First-principles data

Crystal	Symmetry	Functional	Remark	Maximum zone-center phonon frequency (no LO-TO splitting) [cm^-1]	expt.
barium strontium molybdenum oxide (BaSrMo2O8)	No. 6	HSE	without LO-TO splitting	957	BaSrMo2O8 (alloy, I41/a): highest zone-centre phonon 892 cm⁻¹ (FT-Raman)
lanthanum scandium tantalum oxide (LaScTa2O8)	No. 5	GGA-PBEsol	without LO-TO splitting	789	-
ScNiF6	R-3	r²SCAN	without LO-TO splitting	620	-
yttrium aluminum oxide (YAlO3)	No. 155	PET-OMAD-S (machine-learned potential)	without LO-TO splitting	688	-
zirconium vanadium nitride (ZrV2N)	No. 129	PET-MAD-S 1.6 (machine-learned potential)	without LO-TO splitting	547	-
ordered Hf0.25Zr0.75Au2	No. 71	r²SCAN	without LO-TO splitting	197	-
strontium gold phosphide (Sr2AuP)	No. 160	GGA-PBEsol	without LO-TO splitting	219	-
manganese iron germanide (Mn2FeGe)	No. 216	HSE12	doubtful; without LO-TO splitting	193	-
Ba2GeS4	Ama2	GGA-PBEsol	without LO-TO splitting	376	-
BaMgS2O8	No. 164	MACE-MPA-0 (machine-learned potential)	without LO-TO splitting	1113	-
Ti3VC2As2	P3m1	GGA-PBEsol	without LO-TO splitting	637	-
AgBiOSe	No. 129	r²SCAN+D3(BJ)	without LO-TO splitting	418	-